Simulation summary

We ran TPSS on SnPbSi$_{2}$O$_{8}$ (Pm) (lattice parameters set to SnGeSi$_{2}$O$_{8}$ values) and found that its computed smallest direct gap is 1.981 eV.
We ran DFT (r2SCAN) on TlSbPBr (R3m) and found that its average DOS within approximately ±0.2 eV of the Fermi level is 0.093 states/eV per atom.
We ran PET-MAD-S 1.6 (machine-learned potential) on tantalum vanadium sulfide (TaVS$_{5}$) (Pm) (under an applied pressure of 6 GPa) (remark: doubtful: it relaxed to a cell whose proportions differ from the given one's by over 8%) and found that its V/N is 19.1 Å3/atom.
We ran MACE-MPA-0 (machine-learned potential) on HfTiS4 (P21/m) and found that its lowest zone-center optical phonon frequency (negative if imaginary) is 65.20 1/cm.
We ran PET-MAD-S 1.6 (machine-learned potential) on klockmannite CuSe (P6$_{3}$/mmc) ((0001) plane strained biaxially by +2%) and found that its E(ε) − E(0) is 8.765 meV atom⁻¹ and its average in-plane stress (σ$_{xx}$ + σ$_{yy}$)/2 (tensile > 0) is 3.382 GPa.
We ran DFT (PBE) on Pt$_{4}$Pd intermetallic (C2/m) and found that its V/N is 15.6 Å3/atom.
When Mg2Co3Ni3C2 (Pmmm) is calculated with DFT (LDA) (remark: doubtful: it includes the strain energy of another functional's geometry), the enthalpy of formation is -0.17 eV atom⁻¹.
We ran DFT (r2SCAN) on yttrium chromium manganese oxide (YCr$_{4}$Mn$_{3}$O$_{12}$) (Im-3) and found that its computed lowest unoccupied minus highest occupied band energy on the Brillouin-zone sampling grid (can exceed the band gap, 0 if smaller than 0.1 eV) is 1.19 eV.
When barium tantalum titanium oxide (Ba$_{3}$TaTi$_{2}$O$_{9}$) (P4/mmm) ((001) plane strained biaxially by -1%) is calculated with DFT (PBEsol), the V/N is 12.8 Å3/atom.
We ran DFT (PBE) on NaCu3Ru2S6 (C2/m) (+2.25% shear strain between [100] and [010]) and found that its average nearest-neighbor distance ⟨d$_{NN}$⟩ is 2.237 Å, its distance from sodium to the closest atom in its first coordination shell is 2.801 Å and its maximum distance from Na to its first-shell neighbors is 2.895 Å.
When strontium iron niobium oxide (Sr$_{2}$FeNbO$_{6}$) (P4/mmm) is calculated with HSEsol, the maximum local spin moment is 4.238 Bohr magnetons.
We ran LAK on YHfCu2Si4 (P4mm) (remark: doubtful: it includes the strain energy of another functional's geometry) and found that its enthalpy of formation is -0.32 eV atom⁻¹.
We ran DFT (PBEsol) on niobium tin oxide (NbSnO$_{4}$) (Cmmm) (under an applied pressure of 6 GPa) and found that its V/N is 11.8 Å3/atom.
We ran DFT (r2SCAN) on zirconium copper silicide (ZrCuSi$_{2}$) (P4/nmm) ((001) plane strained biaxially by -2%) and found that its out-of-plane strain normal to (001) is 1.972 %.
We ran DFT (PBEsol) on hafnium titanium oxide (Hf$_{3}$TiO$_{8}$) (P-4m2) (remark: doubtful) and found that its hole effective mass (harmonic mean over directions) is 1.143 m₀.
We ran DFT (PBE) on GaAl2N3 (Cm) (-2.4% uniaxial strain along [100]) and found that its computed energy gap is 3.18 eV. When GaAl2N3 (alloy, P63mc) is measured, the band gap is 4.87 eV (film, optical transmittance and reflectance).
When LaSnAlTiO$_{6}$ (F-43m) (-3.6% strain applied along the [001] axis) is calculated with hybrid DFT (HSE06), the computed smallest direct gap is 2.908 eV.
When Rb2AgInCl6 double perovskite (Fm-3m) (-1.5% equibiaxial strain in (001)) is calculated with DFT (r2SCAN), the V/N is 27.7 Å3/atom.
When Hf3MoN4 (Pmn21) (+2.4% uniaxial strain along [001]) is calculated with DFT (LDA), the lattice parameter a is 5.678 Å, the lattice parameter b is 5.927 Å, the lattice parameter c is 5.280 Å, the theoretical density is 12.85 g cm⁻³, the average nearest-neighbor distance ⟨d$_{NN}$⟩ is 2.211 Å and the distance from molybdenum to the closest atom in its first coordination shell is 2.199 Å.
When B3 AlP (+1.5% strain applied along the [001] axis) is calculated with DFT (LDA), the static dielectric constant ε$_{0}$ is 10.5. When unstrained AlP (zincblende, F-43m) is measured, the static permittivity is 9.8.
When Ba2SrSn3O9 (Cmmm) is calculated with rigid-ion Morse (force field), the bulk elastic modulus is 154 GPa.
When scandium indium nitride (Sc$_{3}$InN$_{4}$) (C2/m) ((001) plane strained biaxially by +2.25%) is calculated with DFT (PBE), the electron band mass is 0.56 m₀.
We ran DFT (PBEsol) on copper mercury hafnium sulfide (Cu$_{2}$HgHfS$_{4}$) (I-42m) and found that its computed smallest direct gap is 0.777 eV.
We ran DFT (PBEsol) on zinc-blende GaSb (F-43m) (lattice parameters set to GaBi values) and found that its average nearest-neighbor distance ⟨d$_{NN}$⟩ is 2.742 Å and its Sb-site bond length averaged over the 4 nearest neighbours is 2.742 Å.